Calculated properties

FePd₂Se₂ (space group Ibam) was studied in DFT (PBEsol), where its longest distance from Fe to its first shell of neighbours equals 2.800 Å.
Pb (space group Im-3m) (+1% [001] uniaxial strain) was studied in MEAM (force field), where its volume equals 28 Å³/atom. Experimentally, unstrained Pb (Fm-3m) has a volume of 30.33 Å³/atom (diffraction).